Calculated properties

r²SCAN+D3(BJ) gives ordered ReS₁.₅Se₀.₅ (Pm) a density of states within about 0.2 eV of the Fermi level of 0.272 states/eV per atom.
r²SCAN predicts that ruthenium palladium silicide (Ru₂PdSi₂) (P4/mbm) has a density of 9.117 g/cm³, a mean distance to the nearest neighbour of 2.472 Å, a lattice constant a of 6.842 Å, a lattice constant c of 2.838 Å and a mean distance from the Ru site to its 13 nearest neighbours of 2.707 Å.
GGA-PBEsol predicts that AuCuCl6 (R-3) has a lowest optical phonon at the zone centre (negative if imaginary) of 66.97 cm⁻¹.
r²SCAN predicts that CdS (P42/mnm) (-1.2% uniaxial strain along [110]) has an energy relative to the unstrained cell of 0.485 meV/atom and a uniaxial stress, positive in tension of -0.482 GPa.
r²SCAN+D3(BJ) gives FrCsAgInCl₆ (F-43m) a mean electron effective mass of 0.30 electron masses.
mBEEF gives barium copper cadmium sulfide (Ba₂Cu₂Cd₂S₅) (C2/m) a calculated band gap of 1.70 eV. In the lab, Ba2Cu2Cd2S5 (C2/m) shows a band gap of 2.21 eV (UV-vis diffuse reflectance).
WC predicts that sodium tin iridium hydride (NaSnIrH₆) (P3m1) has a calculated smallest direct gap of 1.740 eV.
HSE gives In2GaAsBi2 (Imm2) (on the lattice of In2GaAsSb2) a calculated band gap of 0.00 eV.
AM05 predicts that Ti₄AlC₂Se (P-6m2) has a volume of 13.3 Å³ per atom.
DFT-LDA predicts that the Co-Ga-Al-Sn compound Co₄GaAlSn₂ (Pmmm) (remark: doubtful: it includes the strain energy of another functional's geometry) has an energy of mixing from Co4GaAl3 and Co4GaSn3 in the Pmmm structure of 31.09 meV/atom.
GGA-PBEsol gives ScB3N4 (P-4m2) a density of states within about 0.2 eV of the Fermi level of 0.123 states/eV per atom.
GGA-PBEsol gives ordered AlP₀.₅Sb₀.₅ (R3m) (+2.25% uniaxial strain along [0001]) (remark: without LO-TO splitting) a highest zone-center phonon frequency of 415 cm⁻¹.
WC gives the Zr-Ti-Ag compound Zr₂TiAg (P4/mmm) a lowest optical phonon at the zone centre (negative if imaginary) of 105.3 cm⁻¹.
BLYP gives Zn4Si (I4/m) (on the lattice of Al4Si) a density of states within about 0.2 eV of the Fermi level of 0.364 states/eV per atom.
r²SCAN gives gallium telluride (Ga₂Te₅) (I4/m) a volume of 32.8 Å³ per atom.
r²SCAN+rVV10 predicts that calcium niobium boride (CaNbB₄) (P6/mmm) has a formation energy of -0.61 eV per atom.